DFT results

optB88-vdW, Reuss's bound, as under hydrostatic pressure gives BaV2O6·H2O in P2_12_12_1 a bulk modulus of 33 GPa.
PBE0 predicts that molybdenum borocarbide in Cmcm has a bulk modulus of 358 GPa.
optB86b-vdW predicts that zircon-type holmium orthovanadate has a bulk modulus of 142 GPa. Experimentally, it has a bulk modulus of 143 GPa (powder, high-pressure X-ray diffraction in argon).
vdW-DF3-opt2 gives 1T-titanium diselenide a bulk modulus of 41 GPa.
RPBE predicts that monoclinic CuMnO2 has a bulk modulus of 82 GPa. Experiment gives it a bulk modulus of 116 GPa (monoclinic distorted delafossite, powder, synchrotron XRD in diamond anvil cell).
PET-OMat, Reuss's bound at 300 K, on a structure that the potential relaxed and DFT didn't predicts that rocksalt lithium fluoride has a bulk modulus of 58 GPa. When it is measured, the bulk modulus is 67 GPa (298 K).
hybrid DFT (HSE06) predicts that Nb in Im-3m has a bulk modulus of 182 GPa. Measurements on Nb (Im-3m) find a bulk modulus of 171.8 GPa (bcc, single crystal).
r2SCAN, Reuss's bound at 300 K gives NaCl-type yttrium monosulfide a bulk modulus of 95 GPa. In the lab, it shows a bulk modulus of 96.95 GPa (single crystal, from ultrasonic single-crystal elastic constants).
DFT (PBE) gives 3C-gallium phosphide a bulk modulus of 77 GPa. Measurements on it find a bulk modulus of 88.7 GPa (zincblende).
revTPSS predicts that vanadium aluminum carbide MAX phase has a bulk modulus of 184 GPa. As measured, it has a bulk modulus of 201 GPa (MAX phase).
vdW-DF3-opt2 predicts that c-boron phosphide has a bulk modulus of 165 GPa. As measured, it has a bulk modulus of 174 GPa (diamond-like).
BEEF-vdW predicts that karrooite (magnesium dititanate) in Cmcm has a bulk modulus of 156 GPa. As measured, MgTi2O5 (Cmcm) has a bulk modulus of 167 GPa (single crystal, high-pressure single-crystal X-ray diffraction to 8 GPa).